At the r2SCAN+rVV10 level, Zr2Co2Sn (space group P4/mbm) shows a V/N of 16.6 Å³ per atom.
According to MACE-MPA-0 (machine-learned potential), ZrNi2Sn (space group P6_3/mmc) has a V/N of 16.1 Å³ per atom. When ZrNi2Sn (Fm-3m) is measured, the volume is 15.45 Å³/atom (diffraction).
According to DFT-r2SCAN, TiCoNiZn (space group F-43m) has a V/N of 12.1 Å³ per atom.
According to MACE-MPA-0 (machine-learned potential), Pt3Ni5 (space group P4/mmm) has a V/N of 12.8 Å³ per atom.
According to DFT (LDA), ZrTiSe2Te2 (space group P2/m) has a V/N of 24.7 Å³ per atom.
At the SevenNet-l3i5 (machine-learned potential) level, Sr2IrPtSn4 (space group Amm2) shows a V/N of 25.3 Å³ per atom.
According to DFT (LDA), zinc blende ZnTe has a V/N of 27.3 Å³ per atom. As measured, ZnTe (F-43m) has a volume of 28.22 Å³/atom (diffraction).
According to DFT-r2SCAN, antiperovskite Cu4N has a V/N of 11.2 Å³ per atom.
At the DFT-r2SCAN level, copper zinc silicon sulfide (space group Pmn2_1) shows a V/N of 17.9 Å³ per atom. Experiment gives it a volume of 18.26 Å³/atom (296 K, diffraction).
At the PET-OMat-S (machine-learned potential) level, Sc2AsTe (space group R-3m) shows a V/N of 23.1 Å³ per atom.
According to HSE12s, BaAgHgGa3 (space group P6_3/mmc) has a V/N of 23.0 Å³ per atom.
According to DFT-PBEsol, Cu2ZnGeSe4 (space group C2) has a V/N of 21.5 Å³ per atom. In the lab, Cu2ZnGeSe4 (I-42m) shows a volume of 21.73 Å³/atom (diffraction).
At the DFT-r2SCAN level, PtCo3Al4 (space group P4/mmm) shows a V/N of 12.0 Å³ per atom.
At the DFT-HSE06 level, Ni7PdCu4Sn4 (space group Pmmm) shows a V/N of 13.4 Å³ per atom.
According to mBEEF, ZnTa2N4 (space group Fd-3m) has a V/N of 11.9 Å³ per atom.
According to DFT (LDA), cubic potassium niobate has a V/N of 12.4 Å³ per atom. When KNbO3 (P4mm) is measured, the volume is 12.98 Å³/atom (diffraction).